First-principles data

We ran PBE+U on Ba2MnAlO5 [Imma] and found that its unit cell dimension a is 5.685 angstrom, its cell length b is 15.98 angstrom and its c lattice constant is 5.870 angstrom.
When Al2Zr4CN [P-3m1] is calculated with PET-OMAD-S (machine-learned potential), the stiffness matrix element C44 is 89.71 GPa.
When CdZnSSe [Pm] is calculated with HSE06@PBE, the calculated lowest direct bandgap is 1.837 eV. In the lab, Cd0.5Zn0.5S0.5Se0.5 (wurtzite, P63mc) shows a band gap of 2.45 eV (film, 300 K, optical transmission).
When SnRuBa2O6 [P4/mmm] ([100] axis strained uniaxially by +1%) is calculated with GGA-PBE, the mean atomic volume is 14 Å^3/atom.